Calculated properties

With r2SCAN+rVV10, we obtain for InScS₂ in R3̄m, #166 an energy of formation of -1.51 eV per atom.

With r2SCAN meta-GGA, we obtain for Rb₂Si₃O₇ in R3̄m, #166 a volume of 12.2 Å³ per atom.

Calculations on IrNi₃As₃Se₅ in P1, #1 with r2SCAN meta-GGA yield a bulk modulus of 101 GPa.

With r2SCAN meta-GGA, we obtain for Sn₃Ni₅Li in P6₃/mcm, #193 a bulk modulus of 135 GPa.

Calculations on the (110) face of Bi₄RhNi in P2/m, #10 (sites: 1) with RPA, on RPBE's structures yield an adsorption energy of O in the RPA of 1.27 eV, an adsorption energy of OH in the RPA of 0.76 eV and an adsorption energy of O less that of OH in the RPA of 0.51 eV.

With DFT-LDA, we obtain for the (100) face of Be₄Ni₅Si₂ in Immm, #71 (NSP calculation) a work function of 5.18 eV.

With r2SCANh, we obtain for Cu₁₆B₁₆PoSe₁₆S₁₅ in P1, #1 a density of 5.20 g/cm³.

With r2SCAN meta-GGA, we obtain for the (001) surface of NaSr3SiS3 in P-1 (remark: may be polar) a surface energy of 0.58 J/m².

Calculations on the (11-20) surface of BaInGe4N7 in P63mc with r2SCAN meta-GGA yield an ionization potential of 5.67 eV.

Calculations on cinnabar-type HgSe with r2SCAN meta-GGA yield a volume of 27.9 Å³ per atom. Experimentally, HgSe (F-43m) has a volume of 27.98 Å³/atom (diffraction).

With r2SCAN+rVV10, we obtain for GaRh₃As₂ in P2₁/m, #11 a net moment of 0.00 μB per atom.

With HSE06+D3, we obtain for Cs₆Sb₂Se₇ in P2₁/m, #11 an energy of formation of -1.06 eV per atom.

With r2SCAN+rVV10, we obtain for Ta₃Bi₂Cs₃O₁₂ in C2/m, #12 a computed band gap of 3.38 eV.

With r2SCAN+U+rVV10, we obtain for Mn₁₃As₁₂O₃₈H₁₄ in P1̄, #2 an exfoliation energy of 10.3 meV/Å² and an exfoliation energy without the dispersion term of 2.4 meV/Å².

Calculations on Pb₂CaSrO₆ in R3, #146 with HSE06 hybrid DFT yield a computed band gap of 2.75 eV.

With r2SCAN meta-GGA, we obtain for Nb₃SnO₆ in P6₃/mcm, #193 a bulk modulus of 124 GPa.

With RPBE, we obtain for the (010) face of ZnBaLi₄ in Pmmm, #47 an adsorption energy of whole N2 in RPBE of -1.32 eV.

Calculations on the (114) face of Hg₇TiMg₈ in Pmm2, #25 with RPBE yield an adsorption energy of H by RPBE of -0.12 eV.

With r2SCAN+rVV10, we obtain for Ga₃Cu₅Te₆I₂ in I4̄3m, #217 a mean surface energy of the equilibrium shape of 0.50 J/m², a flatness of the equilibrium shape of 1, an elongation of the equilibrium shape of 1, a sphericity of the equilibrium shape of 0.93 and a formation energy of a 5 nm particle of -0.178 eV per atom.

With DFT (PBEsol), we obtain for the (202̄1) face of Re₃B₄ in P6₃/mmc, #194 a work function of 5.00 eV.

Calculations on BiSr₂I in R3̄m, #166 with HSE06 hybrid DFT yield a complexity factor of the holes in HSE06 of 1.1, a hole mass in HSE06, in the lightest direction of 0.30 mₑ, a hole mass in HSE06, in the heaviest direction of 1.41 mₑ, a least vertical distance from the holes' band to the next, near its edge, in HSE06 of 0.52 eV, an assured complexity factor of the holes in HSE06 of 1.1 and an assured density-of-states mass of the holes in HSE06 of 0.42 mₑ.

With r2SCANh, we obtain for BaAl2O4 in R-3m an energy of formation of -3.26 eV per atom. When BaAl2O4 (hexagonal, P63) is measured, the formation enthalpy is -2324.2 kJ/mol, or -3.4412 eV/atom (298 K).

Calculations on Zn₈MgCu₁₅BiGe₇S₃₂ in P1, #1 (NSP calculation) with r2SCANh yield a computed band gap of 1.41 eV.

Calculations on CaRhTe3 in P21/c with r2SCAN meta-GGA yield a computed band gap of 0.00 eV.